DFT results

[HSE06@PBE] Y2CdS4 thiospinel, (001)-plane biaxial strain: +0.5%: calculated Eg (direct) = 2.128 eV
[HSE06@PBE] RbAgGeF6 (space group P3m1), +1.6% uniaxial strain along [0001]: calculated Eg (direct) = 5.080 eV
[HSE06@PBE] tetragonal BaO2 (space group I4/mmm), +1% biaxial strain in the (110) plane: calculated Eg (direct) = 3.982 eV
[r²SCAN+D3(BJ)] Hg2ClI (space group I4mm), +3% uniaxial strain along [110]: calculated Eg (direct) = 2.841 eV
[HSE06@PBE] Mo4S3Se4Te (space group Pm), -0.5% uniaxial strain along [010]: calculated Eg (direct) = 1.555 eV
[HSE] SnSe2, 2D slab: calculated Eg (direct) = 1.765 eV
[GGA-PBEsol] ordered Zr0.25Ti0.75O2 (space group P2/m), +3% (100) biaxial strain, out-of-plane dimension fixed: calculated Eg (direct) = 1.776 eV
[PBE+D3(BJ)] ordered Ba0.25Ca0.75O (space group C2/m), (010)-plane biaxial strain: -2.25%: calculated Eg (direct) = 3.012 eV
[HSE06@PBE] InGaO3 (space group R3c), -0.8% uniaxial strain parallel to [11-20]: calculated Eg (direct) = 3.393 eV [experiment: unstrained InGaO3 (β-Ga2O3 type, C2/m): band gap 3.3 eV (approximate)]
[HSE06@PBE] AsNbO4 (space group Pmn21), +2.4% uniaxial strain along [001]: calculated Eg (direct) = 4.149 eV
[PBE+D3(BJ)] AgAlS2 (space group P3m1), +1% uniaxial strain parallel to [1-100]: calculated Eg (direct) = 1.840 eV [experiment: unstrained AgAlS2 (I-42d): band gap 3.13 eV (single crystal, room-temperature gap)]
[HSE] RbAu3PI (space group P3m1), +4.5% [11-20]/[0001] shear strain: calculated Eg (direct) = 1.045 eV
[HSE06@PBE] Ga4N3Cl3, 2D slab, +2% uniaxial strain along the shortest lattice vector, other dimensions fixed: calculated Eg (direct) = 3.789 eV
[GGA-PBEsol] In2Ga4ScAlSe12 (space group P1), (010)-plane biaxial strain: -1.5%: calculated Eg (direct) = 0.888 eV
[GGA-PBEsol] ordered W0.25Mo0.75O3, 2D slab, uniaxially strained in-plane by +1%, normal to a shortest lattice vector (remark: doubtful: the gap is so narrow that the bands may be crossed or inverted): calculated Eg (direct) = 0.955 eV
[HSE] Cu2PbO2 (space group C2/c), (010)-plane biaxial strain: -1.5%: calculated Eg (direct) = 1.797 eV [experiment: unstrained Cu2PbO2 (C2/c): band gap 1.7 eV (powder, optical measurement)]
[GGA-PBE] ordered Al0.8Ga0.2P0.8Sb0.2 (space group Cm), (001)-plane biaxial strain: -3%: calculated Eg (direct) = 0.557 eV
[HSE03] Sc2Se2Te, 2D slab, biaxially strained in plane by +0.75%: calculated Eg (direct) = 1.819 eV
[HSE06@PBE] LaTe2I2, 2D slab: calculated Eg (direct) = 1.871 eV
[GW (G₀W₀@PBE)] hexagonal La2O3 (space group P-3m1), 3 GPa: calculated Eg (direct) = 5.546 eV [experiment: La2O3 (C-form, Ia-3): optical gap 5.6 eV (film, onset of strong absorption, UV absorption edge)]
[r²SCAN+D3(BJ)] ordered Ge0.5Si0.5O2 (space group P63mc), 20 GPa: calculated Eg (direct) = 5.743 eV
[HSE06@PBE] ordered Mg0.5Zn0.5SnO3 (space group R3), in the unit cell of MgZnGe2O6: calculated Eg (direct) = 5.055 eV
[HSE06@PBE] ordered Cd0.75Zn0.25Br2, 2D slab, in the unit cell of Cd3ZnCl8: calculated Eg (direct) = 4.657 eV
[GW (G₀W₀@PBE)] cubic perovskite NaTaO3: calculated Eg (direct) = 4.502 eV [experiment: NaTaO3 (perovskite, Pnma): band gap 4.0 eV (approximate)]